First-principles data

r2SCAN+rVV10 gives LaAgTe2 (space group Amm2) a V/N of 32.0 Å³/atom.

r2SCAN meta-GGA gives Sr6RhAg2 intermetallic (space group P2_1/c, monoclinic) a V/N of 38.5 Å³/atom.

r2SCAN meta-GGA predicts that the hafnium niobium phosphide HfNb2P (space group Cmcm, orthorhombic) has a V/N of 17.4 Å³/atom.

r2SCAN+rVV10 gives the silver gold telluride Ag8AuTe6 (space group R-3, rhombohedral) a V/N of 24.1 Å³/atom.

r2SCAN+rVV10 predicts that the mercury osmium bromide HgOsBr6 (space group C2/c, monoclinic) has a V/N of 30.4 Å³/atom.

r2SCAN+rVV10 predicts that LiNO3·3H2O (space group Cmcm) has a V/N of 8.6 Å³/atom. Experimentally, it has a volume of 9.26 Å³/atom (diffraction).

r2SCAN+rVV10 predicts that RhGeSe4 (space group C2/m, monoclinic) has a V/N of 20.6 Å³/atom.

r2SCAN meta-GGA gives the calcium silver germanide Ca3Ag7Ge4 (space group Imm2, orthorhombic) a V/N of 20.2 Å³/atom.

r2SCAN+rVV10 predicts that the cesium thallium silver bromide Cs4Tl3AgBr8 (space group R-3m, rhombohedral) has a V/N of 39.0 Å³/atom.

r2SCAN+rVV10 predicts that PdGeTe4 (space group Cmc2_1, orthorhombic) has a V/N of 28.4 Å³/atom.

r2SCAN meta-GGA gives the lanthanum magnesium copper germanide LaMgCuGe2 (space group I-4m2, tetragonal) a V/N of 20.0 Å³/atom.

r2SCAN+rVV10 predicts that the cesium cerium thorium telluride Cs3Ce2ThTe6 (space group C2/m, monoclinic) has a V/N of 41.5 Å³/atom.

r2SCAN meta-GGA gives RhAgZn6 (space group Pmm2) a V/N of 14.1 Å³/atom.

r2SCAN meta-GGA gives HfCoPdZn (space group F-43m) a V/N of 15.0 Å³/atom.

r2SCAN+rVV10 predicts that C14H13AgN2O10 (space group P-1, triclinic) has a V/N of 9.5 Å³/atom.

r2SCAN+rVV10 predicts that CsKAs2P (space group Fmmm) has a V/N of 33.7 Å³/atom.